BaMn2Bi2 in I4/mmm, biaxially strained by +3.6% in the (100) plane; DFT (LDA) (remark: doubtful: the gap is so narrow that the bands may be crossed or inverted); computed band gap: 0.1 eV
Ba2MnCrO6 in P4/mmm; revPBE (remark: doubtful: it includes the strain energy of another functional's geometry); formation energy: -2.3 eV per atom
Al5Sb4As in I-4; DFT-r2SCAN; static dielectric constant: 11
BaSrRuHfO6 in F-43m; DFT-PBEsol (remark: doubtful: it includes the strain energy of another functional's geometry); formation energy: -2.7 eV per atom
ordered Hf0.5Ti0.5O2 in I-4m2, applied [110]–[001] shear of +2.25%; DFT-PBEsol (remark: doubtful: the cells may differ in a second way, such as a distortion that only some of them made, so their differences needn't come from the stated change); computed band gap: 2.5 eV; vs observed: Hf0.5Ti0.5O2 (orthorhombic, Pbcn): optical gap 3.42 eV (film, as deposited, indirect allowed transition, XPS Hf:Ti 0.48:0.52, optical absorption)
Hf3GeO8 in P-43m; revTPSS; volume: 11 Å³ per atom
Na3Bi2 in C2/c, uniaxial [100] strain of +1.2%; DFT (LDA); volume: 29 Å³ per atom
ZrNCl (zirconium chloronitride), two-dimensional (2D) nanosheet, uniaxial strain ε_yy = +0.75%, y in-plane and ⊥ shortest lattice vector; PBE0@PBE; computed smallest direct gap: 4.075 eV
CdInAlO4 in R3m; r2SCAN+D4 (remark: doubtful: the differences between the cells may be largely numerical noise or rounding); hole mass (harmonic mean over directions): 2.734 m_e
LaYSc2O6 in Pm, at 3 GPa; DFT-PBE (remark: doubtful); hole mass (harmonic mean over directions): 2.295 m_e
ordered Sn0.25Si0.75 in P3m1, at a pressure of 3 GPa; DFT-PBEsol; change in volume: -3.645 %
α-NaH2N in Fddd, uniaxial [001] strain of +3%; PBEsol+D3(BJ); volume: 10 Å³ per atom; vs observed: unstrained NaH2N (Fddd): volume 11.79 Å³/atom (diffraction)
hexagonal YAlO3 in P63/mmc; DFT-PBEsol; volume: 12 Å³ per atom; vs observed: volume 12.34 Å³/atom (diffraction)
AlSe (aluminium monoselenide), two-dimensional (2D) nanosheet, uniaxially strained by +1.5% along a shortest lattice vector; DFT-r2SCAN; computed band gap: 1.9 eV
ordered KSn0.5Ge0.5Cl3 in Pm, biaxially strained by -1.5% in the (100) plane; DFT-r2SCAN; volume: 29 Å³ per atom
α-CsSnI3 in Pm-3m, +2.4% uniaxial strain along [111], other dimensions held; WC (remark: doubtful); energy relative to the unstrained cell: 1.819 meV/atom